{"compound": "Al3GaO6", "space_group": "R3, rhombohedral", "method": "PBE0", "calculated band-gap energy [eV]": 7.45, "experiment": "Al3GaO6 (alloy, R-3c): band gap 7.88 eV (film, XPS energy-loss onset)"}
{"compound": "MoS8W3", "space_group": "Pmm2, orthorhombic", "system": "+1.6% equibiaxial strain in (010)", "method": "PBE+D3(BJ)", "remark": "doubtful", "electron effective mass m* [m_e]": 0.56}